DFT results

SevenNet-0 (machine-learned potential) run on vanadium(IV) selenide (VSe2), sheet, in-plane strain: +0.8%, biaxial (remark: not the ground state; without LO-TO splitting) finished: top zone-centre optical mode = 253 cm-1
rev-vdW-DF2 run on Si3C2Sn in P3m1, No. 156 finished: a-axis length = 3.080 Å, lattice parameter c = 11.13 Å, mass per unit volume = 4.122 g cm⁻³, nearest-neighbor distance averaged over all atoms = 2.029 Å, d_min(C–first shell) = 1.887 Å, distance from C to its farthest first-shell neighbor = 1.900 Å
LDA run on PbSnMgBr6 in P312, No. 149, under 6 GPa finished: atomic volume = 26.8 Å^3/atom
PBEsol run on 4H-germanium in P63/mmc, No. 194, +3% (10-10) biaxial strain, out-of-plane dimension fixed finished: theoretical band gap = 0.00 eV
revTPSS run on Pt4Si3Ge in Pm, No. 6, +3% (001) biaxial strain finished: density of states within about 0.2 eV of the Fermi energy = 0.257 states/eV per atom
HSE06 run on dipotassium disulfide (KS) in P63/mmc, No. 194 finished: theoretical direct gap Eg,dir = 2.705 eV
PBEsol run on shandite-type Tl2Ni3S2, +3% (10-10) biaxial strain, out-of-plane dimension fixed finished: density of states within about 0.2 eV of the Fermi energy = 0.703 states/eV per atom, energy difference ΔE with respect to the unstrained lattice = 12.95 meV atom⁻¹, half-trace of the in-plane stress tensor (compression negative) = 3.857 GPa
PBEsol run on alpha-aluminium trifluoride, +2% (0001) biaxial strain finished: lowest optical phonon frequency at Γ (imaginary shown as negative) = 48.35 cm-1, relative permittivity εr (electronic contribution, averaged over directions) = 1.943, static refractive index n(0) averaged over directions = 1.394, optical birefringence (extraordinary minus ordinary) = 0.000 [expt.: unstrained AlF3 (R-3c): refractive index = 1.376]
GW (G0W0 from PBE) run on Na2Se in P63/mmc finished: theoretical band gap = 2.27 eV
RPBE run on rock-salt indium mononitride in Fm-3m, No. 225 (remark: without LO-TO splitting) finished: top zone-centre optical mode = 236 cm-1 [expt.: InN (F-43m): highest zone-centre phonon = 457 cm⁻¹ (film, Raman scattering)]
PBE run on Tl9Sb2AsS9 in P3m1, No. 156, +1% (11-20) biaxial strain finished: atomic volume = 30.5 Å^3/atom
PBEsol run on SiSn in Imm2, No. 44 finished: incompressibility = 60 GPa
MACE-MPA-0 (machine-learned potential) run on SnSiO4 in Pmmm, No. 47, under 5 GPa finished: atomic volume = 10.2 Å^3/atom
PBE run on TiSiO4 in I-4, +1% biaxial strain in the (110) plane, other dimensions held finished: energy difference ΔE with respect to the unstrained lattice = 2.592 meV atom⁻¹, half-trace of the in-plane stress tensor (compression negative) = 2.227 GPa
PBEsol run on Ge3Si3N8 in Imm2, +1% biaxial strain in the (001) plane finished: energy difference ΔE with respect to the unstrained lattice = 2.562 meV atom⁻¹, half-trace of the in-plane stress tensor (compression negative) = 4.600 GPa
PBE run on GdNa3Br6 in R3, No. 146, +1.5% uniaxial strain parallel to [0001] finished: a-axis length = 7.427 Å, lattice parameter c = 20.50 Å, mass per unit volume = 3.590 g cm⁻³, nearest-neighbor distance averaged over all atoms = 2.889 Å, d_min(Br–first shell) = 2.843 Å, distance from Br to its farthest first-shell neighbor = 3.123 Å